- ordered Hg0.5Zn0.5SnP2 [I-42m, tetragonal], temperature: 300: Boltzmann equation in r²SCAN+rVV10 r2SCAN BTE lattice thermal conductivity at 300 K, averaged over x, y and z 9.07 W m⁻¹ K⁻¹, lattice thermal conductivity along the least conductive direction at 300 K (BTE, r2SCAN) 7.72 W m⁻¹ K⁻¹, lattice thermal conductivity anisotropy ratio κ_max/κ_min at 300 K (BTE, r2SCAN) 1.26, average frequency-normalised phonon linewidth at 300 K (Boltzmann transport, r2SCAN) 0.59 %, relative coherence contribution to the lattice thermal conductivity at 300 K (BTE, r2SCAN) 0.69 %
- delafossite YCuO2 [R-3m, rhombohedral], temperature: 300: Boltzmann equation in r²SCAN r2SCAN BTE lattice thermal conductivity at 300 K, averaged over x, y and z 20.18 W m⁻¹ K⁻¹, lattice thermal conductivity along the least conductive direction at 300 K (BTE, r2SCAN) 18.50 W m⁻¹ K⁻¹, lattice thermal conductivity anisotropy ratio κ_max/κ_min at 300 K (BTE, r2SCAN) 1.27, average frequency-normalised phonon linewidth at 300 K (Boltzmann transport, r2SCAN) 1.78 %, relative coherence contribution to the lattice thermal conductivity at 300 K (BTE, r2SCAN) 0.50 %
- copper metavanadate [P21/c, monoclinic], temperature: 300: Boltzmann equation in r²SCAN (remark: without scattering by spins) r2SCAN BTE lattice thermal conductivity at 300 K, averaged over x, y and z 3.48 W m⁻¹ K⁻¹, lattice thermal conductivity along the least conductive direction at 300 K (BTE, r2SCAN) 2.77 W m⁻¹ K⁻¹, lattice thermal conductivity anisotropy ratio κ_max/κ_min at 300 K (BTE, r2SCAN) 1.75
- lutetium titanate [C2/m, monoclinic], temperature: 300: Boltzmann equation in r²SCAN r2SCAN BTE lattice thermal conductivity at 300 K, averaged over x, y and z 5.81 W m⁻¹ K⁻¹, lowest directional κ_L at 300 K (r2SCAN) 5.60 W m⁻¹ K⁻¹, lattice thermal conductivity anisotropy ratio κ_max/κ_min at 300 K (BTE, r2SCAN) 1.11, average frequency-normalised phonon linewidth at 300 K (Boltzmann transport, r2SCAN) 2.81 %, relative coherence contribution to the lattice thermal conductivity at 300 K (BTE, r2SCAN) 5.57 %
- zinc silicate [I-42d, tetragonal], temperature: 300: Boltzmann equation in r²SCAN r2SCAN BTE lattice thermal conductivity at 300 K, averaged over x, y and z 10.48 W m⁻¹ K⁻¹, lattice thermal conductivity along the least conductive direction at 300 K (BTE, r2SCAN) 10.21 W m⁻¹ K⁻¹, lattice thermal conductivity anisotropy ratio κ_max/κ_min at 300 K (BTE, r2SCAN) 1.08, average frequency-normalised phonon linewidth at 300 K (Boltzmann transport, r2SCAN) 1.31 %, relative coherence contribution to the lattice thermal conductivity at 300 K (BTE, r2SCAN) 2.50 %
- β-cristobalite-type germanium dioxide [I-42d, tetragonal], temperature: 300: Boltzmann equation in r²SCAN r2SCAN BTE lattice thermal conductivity at 300 K, averaged over x, y and z 10.64 W m⁻¹ K⁻¹, lowest directional κ_L at 300 K (r2SCAN) 8.00 W m⁻¹ K⁻¹, lattice thermal conductivity anisotropy ratio κ_max/κ_min at 300 K (BTE, r2SCAN) 1.50, average frequency-normalised phonon linewidth at 300 K (Boltzmann transport, r2SCAN) 1.60 %, relative coherence contribution to the lattice thermal conductivity at 300 K (BTE, r2SCAN) 1.83 % [observed: GeO2 (P42/mnm): thermal conductivity = 52.9 W/(m K) (film, 1100 nm, along c, 300 K, time-domain thermoreflectance)]
- SrCa2Co3N3 [Cmmm, orthorhombic], temperature: 300: Boltzmann equation in r²SCAN (remark: without scattering by spins) r2SCAN BTE lattice thermal conductivity at 300 K, averaged over x, y and z 26.74 W m⁻¹ K⁻¹, lowest directional κ_L at 300 K (r2SCAN) 6.36 W m⁻¹ K⁻¹, lattice thermal conductivity anisotropy κ_max/κ_min at 300 K (r2SCAN) 10.1
- zinc diarsenide [P41212, tetragonal], temperature: 300: Boltzmann equation in r²SCAN+rVV10 r2SCAN BTE lattice thermal conductivity at 300 K, averaged over x, y and z 11.25 W m⁻¹ K⁻¹, lattice thermal conductivity along the least conductive direction at 300 K (BTE, r2SCAN) 9.43 W m⁻¹ K⁻¹, lattice thermal conductivity anisotropy ratio κ_max/κ_min at 300 K (BTE, r2SCAN) 1.29, average frequency-normalised phonon linewidth at 300 K (Boltzmann transport, r2SCAN) 0.86 %, relative coherence contribution to the lattice thermal conductivity at 300 K (BTE, r2SCAN) 1.64 %
- Mg2NbO2F3 [Pmn21, orthorhombic], temperature: 300: Boltzmann equation in r²SCAN r2SCAN BTE lattice thermal conductivity at 300 K, averaged over x, y and z 11.62 W m⁻¹ K⁻¹, lowest directional κ_L at 300 K (r2SCAN) 2.62 W m⁻¹ K⁻¹, lattice thermal conductivity anisotropy κ_max/κ_min at 300 K (r2SCAN) 8.2, average frequency-normalised phonon broadening at 300 K at the r2SCAN level 1.2 %, relative coherence contribution to the lattice thermal conductivity at 300 K (BTE, r2SCAN) 2.87 %
- lead hexaselenohypodiphosphate [R-3, rhombohedral], temperature: 300: Boltzmann equation in r²SCAN+rVV10 r2SCAN BTE lattice thermal conductivity at 300 K, averaged over x, y and z 0.76 W m⁻¹ K⁻¹, lattice thermal conductivity along the least conductive direction at 300 K (BTE, r2SCAN) 0.45 W m⁻¹ K⁻¹, lattice thermal conductivity anisotropy ratio κ_max/κ_min at 300 K (BTE, r2SCAN) 1.99, average frequency-normalised phonon linewidth at 300 K (Boltzmann transport, r2SCAN) 3.55 %, relative coherence contribution to the lattice thermal conductivity at 300 K (BTE, r2SCAN) 13.21 %
- Ag2MgSiTe4 [I-4, tetragonal], temperature: 300: Boltzmann equation in r²SCAN+rVV10 r2SCAN BTE lattice thermal conductivity at 300 K, averaged over x, y and z 0.85 W m⁻¹ K⁻¹, lattice thermal conductivity along the least conductive direction at 300 K (BTE, r2SCAN) 0.81 W m⁻¹ K⁻¹, lattice thermal conductivity anisotropy ratio κ_max/κ_min at 300 K (BTE, r2SCAN) 1.07, average frequency-normalised phonon linewidth at 300 K (Boltzmann transport, r2SCAN) 4.09 %, relative coherence contribution to the lattice thermal conductivity at 300 K (BTE, r2SCAN) 10.73 %
- Au3TaTe4 [P-43m, cubic], temperature: 300: Boltzmann equation in r²SCAN+rVV10 r2SCAN BTE lattice thermal conductivity at 300 K, averaged over x, y and z 1.84 W m⁻¹ K⁻¹, lattice thermal conductivity along the least conductive direction at 300 K (BTE, r2SCAN) 1.84 W m⁻¹ K⁻¹, lattice thermal conductivity anisotropy ratio κ_max/κ_min at 300 K (BTE, r2SCAN) 1.00, average frequency-normalised phonon linewidth at 300 K (Boltzmann transport, r2SCAN) 3.06 %, relative coherence contribution to the lattice thermal conductivity at 300 K (BTE, r2SCAN) 2.66 %
- BeGeN2 [Pna21, orthorhombic], temperature: 300: Boltzmann equation in r²SCAN r2SCAN BTE lattice thermal conductivity at 300 K, averaged over x, y and z 67.95 W m⁻¹ K⁻¹, lowest directional κ_L at 300 K (r2SCAN) 66.0 W m⁻¹ K⁻¹, lattice thermal conductivity anisotropy ratio κ_max/κ_min at 300 K (BTE, r2SCAN) 1.04, average frequency-normalised phonon linewidth at 300 K (Boltzmann transport, r2SCAN) 0.24 %, relative coherence contribution to the lattice thermal conductivity at 300 K (BTE, r2SCAN) 0.21 %
- Na2TaNbO4 [P-6m2], temperature: 300: Boltzmann equation in r²SCAN r2SCAN BTE lattice thermal conductivity at 300 K, averaged over x, y and z 31.17 W m⁻¹ K⁻¹, lowest directional κ_L at 300 K (r2SCAN) 3.93 W m⁻¹ K⁻¹, lattice thermal conductivity anisotropy κ_max/κ_min at 300 K (r2SCAN) 11.4, average frequency-normalised phonon broadening at 300 K at the r2SCAN level 0.9 %, relative coherence contribution to the lattice thermal conductivity at 300 K (BTE, r2SCAN) 0.00 %
- radium oxide [P63/mmc, hexagonal], temperature: 300: Boltzmann equation in r²SCAN r2SCAN BTE lattice thermal conductivity at 300 K, averaged over x, y and z 3.61 W m⁻¹ K⁻¹, lattice thermal conductivity along the least conductive direction at 300 K (BTE, r2SCAN) 3.39 W m⁻¹ K⁻¹, lattice thermal conductivity anisotropy ratio κ_max/κ_min at 300 K (BTE, r2SCAN) 1.19, average frequency-normalised phonon broadening at 300 K at the r2SCAN level 5.4 %, relative coherence contribution to the lattice thermal conductivity at 300 K (BTE, r2SCAN) 5.10 %
- Sb3Se2 [C2/m, monoclinic], temperature: 300: Boltzmann equation in r²SCAN+rVV10 r2SCAN BTE lattice thermal conductivity at 300 K, averaged over x, y and z 1.13 W m⁻¹ K⁻¹, lattice thermal conductivity along the least conductive direction at 300 K (BTE, r2SCAN) 0.50 W m⁻¹ K⁻¹, lattice thermal conductivity anisotropy κ_max/κ_min at 300 K (dispersion-corrected r2SCAN) 4.5, mean phonon Γ/ω (r2SCAN+vdW, 300 K) 4.8 %, relative coherence contribution to the lattice thermal conductivity at 300 K (BTE, r2SCAN) 10.84 %
- ordered HgAs0.5P1.5 [Pc, monoclinic], temperature: 300: Boltzmann equation in r²SCAN+rVV10 r2SCAN BTE lattice thermal conductivity at 300 K, averaged over x, y and z 1.23 W m⁻¹ K⁻¹, lattice thermal conductivity along the least conductive direction at 300 K (BTE, r2SCAN) 0.98 W m⁻¹ K⁻¹, lattice thermal conductivity anisotropy ratio κ_max/κ_min at 300 K (BTE, r2SCAN) 1.47, average frequency-normalised phonon linewidth at 300 K (Boltzmann transport, r2SCAN) 2.71 %, relative coherence contribution to the lattice thermal conductivity at 300 K (BTE, r2SCAN) 4.70 %
- kyanite-type Al2GeO5, temperature: 300: Boltzmann equation in r²SCAN r2SCAN BTE lattice thermal conductivity at 300 K, averaged over x, y and z 21.44 W m⁻¹ K⁻¹, lowest directional κ_L at 300 K (r2SCAN) 18.9 W m⁻¹ K⁻¹, lattice thermal conductivity anisotropy ratio κ_max/κ_min at 300 K (BTE, r2SCAN) 1.28, average frequency-normalised phonon linewidth at 300 K (Boltzmann transport, r2SCAN) 0.80 %, relative coherence contribution to the lattice thermal conductivity at 300 K (BTE, r2SCAN) 2.95 %
- K3Na2LiAsP17 [P1, triclinic], temperature: 300: Boltzmann equation in r²SCAN r2SCAN BTE lattice thermal conductivity at 300 K, averaged over x, y and z 0.32 W m⁻¹ K⁻¹, lattice thermal conductivity along the least conductive direction at 300 K (BTE, r2SCAN) 0.30 W m⁻¹ K⁻¹, lattice thermal conductivity anisotropy ratio κ_max/κ_min at 300 K (BTE, r2SCAN) 1.13, average frequency-normalised phonon linewidth at 300 K (Boltzmann transport, r2SCAN) 6.65 %, relative coherence contribution to the lattice thermal conductivity at 300 K (BTE, r2SCAN) 48.12 %
- ordered Sr0.5Ca0.5Os3PtSb12 [R-3, rhombohedral], temperature: 300: Boltzmann equation in r²SCAN r2SCAN BTE lattice thermal conductivity at 300 K, averaged over x, y and z 0.78 W m⁻¹ K⁻¹, lattice thermal conductivity along the least conductive direction at 300 K (BTE, r2SCAN) 0.74 W m⁻¹ K⁻¹, lattice thermal conductivity anisotropy ratio κ_max/κ_min at 300 K (BTE, r2SCAN) 1.16, average frequency-normalised phonon broadening at 300 K at the r2SCAN level 4.4 %, relative coherence contribution to the lattice thermal conductivity at 300 K (BTE, r2SCAN) 35.31 %
- Au2SbAsTe2 [Cc], temperature: 300: Boltzmann equation in r²SCAN+rVV10 r2SCAN BTE lattice thermal conductivity at 300 K, averaged over x, y and z 2.69 W m⁻¹ K⁻¹, lattice thermal conductivity along the least conductive direction at 300 K (BTE, r2SCAN) 1.49 W m⁻¹ K⁻¹, lattice thermal conductivity anisotropy ratio κ_max/κ_min at 300 K (BTE, r2SCAN) 2.40, average frequency-normalised phonon linewidth at 300 K (Boltzmann transport, r2SCAN) 1.08 %, relative coherence contribution to the lattice thermal conductivity at 300 K (BTE, r2SCAN) 2.04 %
- PbYBi3Si3O13 [P63, hexagonal], temperature: 300: Boltzmann equation in r²SCAN r2SCAN BTE lattice thermal conductivity at 300 K, averaged over x, y and z 1.03 W m⁻¹ K⁻¹, lattice thermal conductivity along the least conductive direction at 300 K (BTE, r2SCAN) 1.03 W m⁻¹ K⁻¹, lattice thermal conductivity anisotropy ratio κ_max/κ_min at 300 K (BTE, r2SCAN) 1.02, average frequency-normalised phonon broadening at 300 K at the r2SCAN level 5.6 %, off-diagonal share of κ_lat at 300 K with the r2SCAN meta-GGA 57 %
- TiGe7O16 [Cmmm], temperature: 300: Boltzmann equation in r²SCAN r2SCAN BTE lattice thermal conductivity at 300 K, averaged over x, y and z 27.33 W m⁻¹ K⁻¹, lowest directional κ_L at 300 K (r2SCAN) 25.3 W m⁻¹ K⁻¹, lattice thermal conductivity anisotropy ratio κ_max/κ_min at 300 K (BTE, r2SCAN) 1.23, average frequency-normalised phonon linewidth at 300 K (Boltzmann transport, r2SCAN) 1.10 %
- rhenium sulfide selenide [P-1, triclinic], temperature: 300: Boltzmann equation in r²SCAN+rVV10 r2SCAN BTE lattice thermal conductivity at 300 K, averaged over x, y and z 28.49 W m⁻¹ K⁻¹, lattice thermal conductivity along the least conductive direction at 300 K (BTE, r2SCAN) 1.29 W m⁻¹ K⁻¹, lattice thermal conductivity anisotropy κ_max/κ_min at 300 K (dispersion-corrected r2SCAN) 36.1, mean phonon Γ/ω (r2SCAN+vdW, 300 K) 0.3 %, relative coherence contribution to the lattice thermal conductivity at 300 K (BTE, r2SCAN) 0.00 %